According to DFT (PBE), Ge2S5SbSc in P3m1, No. 156 has a directional harmonic mean hole mass ⟨1/mh*⟩⁻¹ of 1.254 m_e.
At the DFT (r2SCAN) level, delafossite CuO2Rh (uniaxial strain ∥ [1-100]: -1.6%) shows an average lateral strain of 0.449 %.
At the DFT (PBE) level, Al6Ir2Pt in Pmmm, No. 47 ((001)-plane biaxial strain: +0.5%) shows a density of states within about 0.2 eV of the Fermi energy of 0.403 states/eV per atom.
According to DFT (PBEsol), Co2La3 in R-3, No. 148 has a density of states within about 0.4 eV of the Fermi energy of 1.012 states/eV per atom.
At the DFT (PBEsol) level, SSe6Zn7 in Imm2, No. 44 (uniaxial strain ∥ [100]: +2.4%) shows a cell volume per atom of 22.1 Å^3/atom.
At the PBE+D3 level, LaIn3 in Pm-3m shows a bulk modulus B0 of 53 GPa.
At the WC level, ordered Sn0.5Si0.5O2 in F222, No. 22 (remark: doubtful: it includes the strain energy of another functional's geometry) shows a ΔEf of -2.01 eV per atom.
According to PET-OMat-S (machine-learned potential), AgCu2In2Ni3 in Pmm2, No. 25 (remark: without LO-TO splitting) has a highest Γ-point phonon frequency of 225 cm^-1.
According to DFT (LDA), an atomically thin sheet of O3Pb2Zn (same cell size and shape as ZnSn2O3) has a calculated minimum vertical band gap of 1.983 eV.
According to PET-MAD-S 1.6 (machine-learned potential), Sn5Si3 in P3m1 (at 2 GPa) has a cell volume per atom of 28.2 Å^3/atom.
According to rigid-ion Morse (force field), antifluorite lithium oxide (+3.6% biaxial (001) strain at constant perpendicular cell length) has a lowest Γ-point phonon frequency excluding acoustic modes (imaginary reported as negative) of 406.2 cm^-1.
According to PBEsol+SOC, ordered InSe0.5S0.5 in Pmn2_1, No. 31 has an effective mass of electrons of 0.32 m_e.
According to DFT (PBEsol), ordered Mg0.75Zn0.25F2 in Cmmm, No. 65 (remark: doubtful) has a directional harmonic mean hole mass ⟨1/mh*⟩⁻¹ of 2.086 m_e.
At the DFT (PBEsol) level, CsCl-type AgLa shows a density of states within about 0.2 eV of the Fermi energy of 1.060 states/eV per atom and a Fermi velocity averaged over the Fermi surface of 4.676 10⁵ m/s.
At the DFT (LDA) level, MoTe4V in P-6m2, No. 187 (remark: doubtful: it includes the strain energy of another functional's geometry) shows a ΔEf of -0.29 eV per atom.
At the DFT (LDA) level, CdMgO3Zn in P3m1, No. 156 (remark: doubtful: it includes the strain energy of another functional's geometry) shows a ΔEf of -1.93 eV per atom.
At the DFT (PBEsol) level, Ag3LaSi2 in P6/mmm, No. 191 shows a ΔEf of -0.18 eV per atom.
According to BLYP, FeGeRh in P-62m, No. 189 (+6.75% [11-20]/[1-100] shear strain) has a calculated Eg of 0.00 eV.
According to GFN1-xTB (tight binding), δ-titanium nitride ((110)-plane biaxial strain: +2%) has a cell volume per atom of 9.4 Å^3/atom. Experimentally, unstrained TiN (Fm-3m) has a volume of 9.49 Å³/atom (diffraction).
At the PET-OMat-S (machine-learned potential) level, ScCuSTe in Pmm2 shows a lowest Γ-point phonon frequency excluding acoustic modes (imaginary reported as negative) of 86.56 cm^-1.
According to AM05, ordered AlP0.5Sb0.5 in R3m, No. 160 ((0001)-plane biaxial strain: +1%) (remark: without LO-TO splitting) has a highest Γ-point phonon frequency of 410 cm^-1.
According to DFT (PBE), B3Co4 in C2/c, No. 15 (uniaxial strain ∥ [001]: -0.5%) has a magnetic moment of 0.17 Bohr magnetons per atom.
At the revTPSS level, FeMnNiPt in P4mm, No. 99 shows a cell volume per atom of 12.6 Å^3/atom.
According to DFT (PBE), rock-salt sodium bromide in Fm-3m, No. 225 (uniaxial strain ∥ [001]: +3%) has a calculated Eg of 4.01 eV. In the lab, unstrained NaBr (Fm-3m) shows a band gap of 7.7 eV (single crystal).